Computed values

Within vdW-DF-cx, a neutral native O interstitial in YGe2NbO8 (space group I-4, No. 82) (simulation box of 24 atoms) is found to have a calculated widest DOS gap near the Fermi level EF of 2.580 eV and a calculated energy gap between occupied and unoccupied states of 2.580 eV.

a CaZn2As2(10-11) slab (space group P-3m1, No. 164) (film 12.9 angstroms in thickness) was studied in GGA-PBE, where its calculated smallest valence-to-conduction band gap at the same k-point equals 0.749 eV.

Within LDA, CoAuInBi (space group Pmn21, No. 31) is found to have a density of states within about 0.2 eV of the Fermi energy of 0.606 states/eV per atom.

Ca2MoWO8 (space group I-4) was studied in GGA-PBEsol (remark: doubtful: it includes the strain energy of another functional's geometry), where its ΔEf equals -2.6 eV atom⁻¹.

Within r²SCAN, CaF2-type NiSi2 is found to have a ΔEf of -0.3 eV atom⁻¹. Experiment gives it a formation enthalpy of -86.5 kJ/mol (298 K).

half-Heusler MnPtSb was studied in CHGNet 0.3.0 (machine-learned potential), where its mean atomic volume equals 20 Å3/atom. In the lab, it shows a volume of 19.96 Å³/atom (diffraction).

InGaAl2Se5S (space group Pm, No. 6) was studied in PET-OMat-S (machine-learned potential), where its polycrystalline transverse sound velocity equals 1.683 km s⁻¹ and its elastic Debye temperature θD equals 185.9 K.

A 2D form of InGaSeTe (space group Cm, No. 8) (2-layer stack) was studied in PBE+D3(BJ), where its electron effective mass equals 0.17 mₑ.